Calculated properties

r2SCAN+D3(BJ) run on rhombohedral InGaS2 (R3m, #160), +0.5% uniaxial strain along [0001] finished: lattice constant a = 3.718 Å, lattice constant c = 48.05 Å, density = 4.307 g/cm³, mean distance to the nearest neighbour = 2.428 Å, shortest distance from Ga to its first shell of neighbours = 2.369 Å, longest distance from Ga to its first shell of neighbours = 2.441 Å
HSE06 hybrid DFT run on Ba2SSe (R-3m) finished: lattice constant a = 4.606 Å, lattice constant c = 22.59 Å, density = 4.630 g/cm³, mean distance to the nearest neighbour = 3.241 Å, shortest distance from Ba to its first shell of neighbours = 3.223 Å, longest distance from Ba to its first shell of neighbours = 3.294 Å
r2SCAN meta-GGA run on rhombohedral thallium bismuth disulfide (R-3m, #166), at 1 GPa finished: lattice constant a = 4.096 Å, lattice constant c = 22.07 Å, density = 7.416 g/cm³, mean distance to the nearest neighbour = 2.920 Å, shortest distance from Tl to its first shell of neighbours = 3.172 Å, longest distance from Tl to its first shell of neighbours = 3.172 Å; vs observed: TlBiS2 (R-3m) at ambient pressure: a = 4.104, c = 21.93 Å (X-ray diffraction)
r2SCAN meta-GGA run on tetragonal Rh4Ni (I4/m, #87), at 10 GPa finished: lattice constant a = 5.860 Å, lattice constant c = 3.698 Å, density = 12.30 g/cm³, mean distance to the nearest neighbour = 2.601 Å, shortest distance from Ni to its first shell of neighbours = 2.611 Å, longest distance from Ni to its first shell of neighbours = 2.617 Å